Computed values

## monoclinic SrGe<sub>2</sub>Br<sub>6</sub> (C2/m, no. 12)
rev-vdW-DF2 results
ΔE<sub>f</sub>: -1.32 eV atom⁻¹

## orthorhombic GaHg<sub>3</sub>Sr<sub>4</sub> (Pmm2, no. 25)
PET-MAD-S 1.6 (machine-learned potential) results
ΔE<sub>f</sub>: -0.52 eV atom⁻¹

## trigonal Hf<sub>2</sub>TiS<sub>6</sub> (P-31m, no. 162)
r2SCAN+rVV10 results
ΔE<sub>f</sub>: -1.77 eV atom⁻¹

## La2ScLuO6 (Pm)
MACE-MPA-0 (machine-learned potential) results
ΔE<sub>f</sub>: -3.64 eV atom⁻¹

## Zr2Ta2C3 (C2/m)
PBEsol results
ΔE<sub>f</sub>: -0.83 eV atom⁻¹

## tetragonal calcium disilicide (CaSi<sub>2</sub>) (P4<sub>2</sub>/mnm, no. 136)
PET-OMat-S (machine-learned potential) results
ΔE<sub>f</sub>: 0.35 eV atom⁻¹
experiment: CaSi2 (R-3m): formation enthalpy -151 kJ/mol

## trigonal GaIn<sub>5</sub>Sb<sub>5</sub>As (P3m1, no. 156)
HSE06 results
remark: doubtful: it includes the strain energy of another functional's geometry
ΔE<sub>f</sub>: -0.23 eV atom⁻¹

## monoclinic GaAl<sub>2</sub>In<sub>3</sub>N<sub>5</sub>Sb (Cm, no. 8)
PET-OMat-S (machine-learned potential) results
ΔE<sub>f</sub>: -0.25 eV atom⁻¹

## InGaAl8As4Bi6 (Pm, monoclinic)
AM05 results
remark: doubtful: it includes the strain energy of another functional's geometry
ΔE<sub>f</sub>: -0.03 eV atom⁻¹

## rhombohedral MoPF<sub>6</sub> (R-3, no. 148)
r2SCAN results
ΔE<sub>f</sub>: -2.16 eV atom⁻¹

## monoclinic Hf<sub>3</sub>ZrSSe<sub>7</sub> (Cm, no. 8)
rev-vdW-DF2 results
ΔE<sub>f</sub>: -1.40 eV atom⁻¹

## orthorhombic Al<sub>3</sub>Ru<sub>5</sub> (Cmmm, no. 65)
mBEEF results
remark: doubtful: it includes the strain energy of another functional's geometry
ΔE<sub>f</sub>: -0.54 eV atom⁻¹

## monoclinic W<sub>8</sub>Ta<sub>2</sub>Ti (C2/m, no. 12)
vdW-DF-cx results
remark: doubtful: it includes the strain energy of another functional's geometry
ΔE<sub>f</sub>: -0.08 eV atom⁻¹

## orthorhombic Zn<sub>3</sub>Sc<sub>2</sub>Si (Fmmm, no. 69)
SCAN+rVV10 results
remark: doubtful: it includes the strain energy of another functional's geometry
ΔE<sub>f</sub>: -0.54 eV atom⁻¹

## hexagonal stannous selenide (SnSe) (P-6m2, no. 187)
PBEsol results
ΔE<sub>f</sub>: -0.32 eV atom⁻¹
experiment: SnSe (Pnma): formation enthalpy -91 kJ/mol (298 K, thermochemical tables)

## monoclinic InSc<sub>3</sub>Li<sub>4</sub>Te<sub>8</sub> (C2/m, no. 12)
LDA results
remark: doubtful: it includes the strain energy of another functional's geometry
ΔE<sub>f</sub>: -1.01 eV atom⁻¹

## tetragonal W<sub>2</sub>Ca<sub>3</sub>N<sub>6</sub> (I4/mmm, no. 139)
SCAN results
remark: doubtful: it includes the strain energy of another functional's geometry
ΔE<sub>f</sub>: -1.09 eV atom⁻¹

## PdGeTe3 (C2/m)
r2SCAN+rVV10 results
ΔE<sub>f</sub>: -0.16 eV atom⁻¹

## orthorhombic InCo<sub>6</sub>Fe<sub>5</sub> (Immm, no. 71)
PBEsol results
ΔE<sub>f</sub>: 0.02 eV atom⁻¹

## trigonal PtCd<sub>2</sub>SSe<sub>2</sub> (P-3m1, no. 164)
PET-OMAD-S (machine-learned potential) results
ΔE<sub>f</sub>: -0.35 eV atom⁻¹

## HfTiSb (P-62m)
r2SCAN results
ΔE<sub>f</sub>: -0.55 eV atom⁻¹

## Ba2AlO4 (I4/mmm)
HSE06 results
ΔE<sub>f</sub>: -2.50 eV atom⁻¹

## tetragonal Al<sub>4</sub>PNSb<sub>2</sub> (I-42m, no. 121)
SCAN results
remark: doubtful: it includes the strain energy of another functional's geometry
ΔE<sub>f</sub>: -0.43 eV atom⁻¹

## orthorhombic Ga<sub>2</sub>InScO<sub>6</sub> (Imm2, no. 44)
MACE-MPA-0 (machine-learned potential) results
ΔE<sub>f</sub>: -2.35 eV atom⁻¹

## orthorhombic Ag<sub>2</sub>Mn<sub>3</sub>Rh (Amm2, no. 38)
r2SCAN+rVV10 results
remark: not the ground state; doubtful: it includes the strain energy of another functional's geometry
ΔE<sub>f</sub>: -0.03 eV atom⁻¹

## Ga4SnSe8 (R3m)
r2SCAN-L results
remark: doubtful: it includes the strain energy of another functional's geometry
ΔE<sub>f</sub>: -0.48 eV atom⁻¹

## monoclinic HgAu<sub>2</sub>GeS<sub>3</sub>Se (Cm, no. 8)
r2SCAN results
ΔE<sub>f</sub>: -0.17 eV atom⁻¹

## YGe2 (P6/mmm)
MS2 results
ΔE<sub>f</sub>: -0.58 eV atom⁻¹

## ScAgCd2 (Fm-3m)
r2SCAN results
ΔE<sub>f</sub>: -0.21 eV atom⁻¹

## tetragonal FeCs<sub>3</sub>O<sub>4</sub> (I4/mmm, no. 139)
LAK results
remark: doubtful: it includes the strain energy of another functional's geometry
ΔE<sub>f</sub>: -1.46 eV atom⁻¹

## orthorhombic tin ditelluride (SnTe<sub>2</sub>) (Pnnm, no. 58)
PBEsol results
ΔE<sub>f</sub>: -0.07 eV atom⁻¹

## PbMg2As2O8 (R-3)
SevenNet-0 (machine-learned potential) results
ΔE<sub>f</sub>: -1.80 eV atom⁻¹